Sc₃S₂ [R3̄m, No. 166], uniaxially strained by +2.4% along [0001], zero transverse strain
functional: SevenNet-l3i5 (machine-learned potential)
energy relative to the unstrained structure: 5.059 meV/atom
axial stress under uniaxial loading (tensile positive): 3.400 GPa

ilmenite-type nickel titanate, -1% [0001] uniaxial strain
functional: HSE
remark: not the ground state
net spin moment: 0.40 μ_B/atom
measured: unstrained NiTiO3 (R-3): saturation moment per atom = 0.446 μB (in a saturating field, 1.5 K, pulsed-field magnetisation)

LaNiRuSi₂ [I4̄m2, No. 119]
functional: GGA-PBEsol
DOS near E_F (about ±0.2 eV): 0.557 states/eV per atom
G_H: 79.72 GPa
Young's modulus (Voigt–Reuss–Hill average): 199.6 GPa
elastic modulus C11: 235.1 GPa
elastic modulus C12: 103.7 GPa
elastic modulus C13: 97.38 GPa

B₂CS [I4̄2d, No. 122]
functional: r²SCAN
formation energy: -0.26 eV atom⁻¹

Zn5MgS6 [C2/m]
functional: r²SCAN
density ρ: 4.553 g/cm3
mean distance to the closest neighbouring atom: 2.484 angstrom
lattice parameter a: 6.252 angstrom
b-axis lattice constant: 10.78 angstrom
lattice parameter c: 6.239 angstrom
conventional unit cell angle β: 109.5 degrees

Mg₆TiO₈ [Fm3̄m, No. 225], -1.5% [001] uniaxial strain
functional: r2SCAN+rVV10
average volume per atom: 9.8 Å³/atom

Cs2Na2TiTe4 [C222]
functional: r²SCAN
density ρ: 3.709 g/cm3
mean distance to the closest neighbouring atom: 3.021 angstrom
lattice parameter a: 7.251 angstrom
b-axis lattice constant: 15.04 angstrom
lattice parameter c: 7.145 angstrom
avg. NN distance at the Na site (4 neighbors): 3.033 angstrom

CsCl-type cobalt monosilicide [Pm3̄m, No. 221], under +2.25% shear between [001] and [110]
functional: OFR2
DOS near E_F (about ±0.2 eV): 0.784 states/eV per atom
mean Fermi velocity ⟨v_F⟩: 2.395 10⁵ m/s
near-E_F spin polarization: -67.17 %
largest single-site spin moment (m_max): 0.703 μB
energy relative to the unstrained structure: 1.587 meV/atom
tangential stress: 2.101 GPa

SrYAg₂ [P4/mmm, No. 123], at the lattice parameters of SrCaAg₂
functional: GGA-PBEsol
theoretical band gap: 0.00 eV

AlB₂As₃ [I4̄m2, No. 119], pressure: 7.5 GPa
functional: GGA-PBEsol
average volume per atom: 15.5 Å³/atom

CuSiAsS [R3m]
functional: DFT-LDA
remark: doubtful: the gap is so narrow that the bands may be inverted
electron effective mass: 0.23 m_0

barium aluminum tantalate (Ba₂AlTaO₆) [Fm3̄m, No. 225]
functional: HLE17
remark: doubtful
harmonic mean of the directional hole effective masses: 1.411 m_0

Ti₄C₃ [R3m, No. 160]
functional: GGA-PBEsol
density ρ: 4.778 g/cm3
mean distance to the closest neighbouring atom: 2.082 angstrom
lattice parameter a: 3.061 angstrom
lattice parameter c: 29.22 angstrom
average Ti-site bond length (first coordination sphere): 2.131 angstrom

ordered Ge₀.₂₅Si₀.₇₅ [P4̄m2, No. 115], +1.5% equibiaxial strain in (001), other strain components zero
functional: r²SCAN
energy relative to the unstrained structure: 5.906 meV/atom
mean in-plane stress σ_∥ (positive = tensile): 3.058 GPa

ordered TiGe₀.₅Si₁.₅ [Pmm2, No. 25]
functional: HSE
theoretical band gap: 0.00 eV

TaPdIn [Cmcm, No. 63]
functional: GGA-PBEsol
formation energy: -0.18 eV atom⁻¹

InAl₃NSb₃ [R3m, No. 160]
functional: HSE
DOS near E_F (about ±0.2 eV): 0.077 states/eV per atom

MgZnO2 [I41/amd], -2.25% biaxial strain in the (001) plane
functional: r²SCAN
average volume per atom: 9.3 Å³/atom

TiAuB [Cmcm]
functional: HSE
formation energy: -0.73 eV atom⁻¹

Y₂PtP [Amm2, No. 38]
functional: DFT-LDA
formation energy: -1.39 eV atom⁻¹

LiInSSe [I2₁2₁2₁, No. 24]
functional: HISS
theoretical E_g (direct): 3.325 eV

ordered TlSi₀.₂₅Ge₀.₇₅P [Cm, No. 8]
functional: GGA-PBEsol
K_0: 58 GPa

silver metaphosphate (AgPO₃) [C2/m, No. 12]
functional: PET-OMAD-S (machine-learned potential)
remark: doubtful: the cell is unstable against strain in DFT
K_0: 132 GPa

Fe₃PbSb₂ [P6̄m2, No. 187]
functional: BEEF-vdW
DOS near E_F (about ±0.2 eV): 0.831 states/eV per atom
near-E_F spin polarization: -40.23 %
largest single-site spin moment (m_max): 2.504 μB

In₂B₅N₄As₃ [Cm, No. 8]
functional: r²SCAN
wavenumber of the lowest-lying optical phonon at the Brillouin zone centre (negative if imaginary): 31.26 cm^-1

TaRhAu₂ [P4/mmm, No. 123]
functional: PET-OMAD-S (machine-learned potential)
remark: doubtful: it relaxed to a cell whose proportions differ from the given one's by over 8%
G_H: 31.00 GPa
Young's modulus (Voigt–Reuss–Hill average): 88.82 GPa
elastic modulus C11: 252.9 GPa
elastic modulus C12: 211.8 GPa
elastic modulus C13: 205.3 GPa
elastic modulus C33: 231.3 GPa

Be4SiGe [R-3m]
functional: GGA-PBEsol
formation energy: 0.22 eV atom⁻¹

Zn₂SnSeS₃ [Cm, No. 8]
functional: M06-SX
theoretical band gap: 2.87 eV

V3Co4Zn [R-3m], on the lattice of Ti3Co4Zn
functional: r²SCAN
DOS near E_F (about ±0.2 eV): 0.634 states/eV per atom
near-E_F spin polarization: 95.16 %
largest single-site spin moment (m_max): 1.543 μB

SrNa₂SiS₃Se [Cm, No. 8]
functional: PET-MAD-S 1.6 (machine-learned potential)
remark: without LO-TO splitting
highest Γ-point phonon frequency: 514 cm^-1

TiLiB [Cmcm, No. 63]
functional: GGA-PBEsol
average volume per atom: 12.9 Å³/atom

V3C2N [Immm], +1% biaxial strain in the (001) plane
functional: rVV10
DOS near E_F (about ±0.2 eV): 0.655 states/eV per atom